Simulation summary

PBEsol predicts that Mg₂LaY₃ in P4/mmm, tetragonal has a mean atomic volume of 29 Å^3/atom.
HSE06 predicts that In₂GaAlN₄ in P3m1, trigonal has a mean atomic volume of 13 Å^3/atom.
optB86b-vdW gives alpha-NbPd₃ a mean atomic volume of 15 Å^3/atom. As measured, NbPd3 (I4/mmm) has a volume of 15.01 Å³/atom (diffraction).
LAK predicts that ZrRuPdSi₂ in I4̄m2, tetragonal has a mean atomic volume of 16 Å^3/atom.
HSE06+D3(BJ) predicts that WMoS₄ in P6̄m2, hexagonal has a mean atomic volume of 17 Å^3/atom.
HISS gives Mo₆RuCo in Pm3̄, cubic (remark: doubtful) a mean atomic volume of 15 Å^3/atom.
OFR2 gives Mg2Cd3S5 in I-4m2 a mean atomic volume of 24 Å^3/atom.
GFN1-xTB (tight binding) gives NbMo₃Se₈ in P6̄m2, hexagonal (remark: doubtful: it relaxed to a cell whose proportions differ from the given one's by over 8%) a mean atomic volume of 19 Å^3/atom.
PBEsol gives Ba₂ZnO₂I₂ in C2/m, monoclinic a mean atomic volume of 27 Å^3/atom.
HSE06 predicts that Hf3TaO in Pm-3m has a mean atomic volume of 18 Å^3/atom.
r2SCAN gives Mg₂Zn₃Se₄Te in Imm2, orthorhombic (2 GPa) a mean atomic volume of 24 Å^3/atom.
PET-OMAD-S+D3(BJ) (machine-learned potential) gives MgTiIrAl in F4̄3m, cubic a mean atomic volume of 14 Å^3/atom.
OFR2 gives CrB-type NbB (ε_biax = +0.8% in the (001) plane) a mean atomic volume of 11 Å^3/atom. When unstrained NbB (Cmcm) is measured, the volume is 11.39 Å³/atom (diffraction).
PET-MAD-S 1.6+D3(BJ) (machine-learned potential) gives CaThI₂Br₄ in C2, monoclinic a mean atomic volume of 39 Å^3/atom.
LDA predicts that TiGa₂Al₃ in P4̄m2, tetragonal has a mean atomic volume of 16 Å^3/atom.
PBEsol predicts that Sr2CdBi2 in Cmc21 has a mean atomic volume of 34 Å^3/atom.
PBEsol gives Al3P2As in P3m1 (+1.5% biaxial strain in the (0001) plane) a mean atomic volume of 22 Å^3/atom.
HSE06 predicts that SrLuCo4Ge4 in Cmmm has a mean atomic volume of 16 Å^3/atom.
r2SCAN+rVV10 predicts that Sc₃BiSeTe₅ in Cm, monoclinic (ε_biax = -2% in the (100) plane) has a mean atomic volume of 29 Å^3/atom.
LDA predicts that rock-salt HgS in Fm3̄m, cubic has a mean atomic volume of 20 Å^3/atom. Experiment gives HgS (F-43m) a volume of 25.05 Å³/atom (diffraction).
PBEsol gives V2Co3Al in P4/mmm a mean atomic volume of 12 Å^3/atom.
PBEsol gives AlGaB₂Sb₃As in Pm, monoclinic a mean atomic volume of 22 Å^3/atom.
PET-MAD-S 1.6+D3(BJ) (machine-learned potential) predicts that CsAg₂RhF₆ in R3̄, rhombohedral has a mean atomic volume of 17 Å^3/atom.
r2SCAN predicts that BaAg₅ in P6/mmm, hexagonal has a mean atomic volume of 23 Å^3/atom. As measured, it has a volume of 22.42 Å³/atom (diffraction).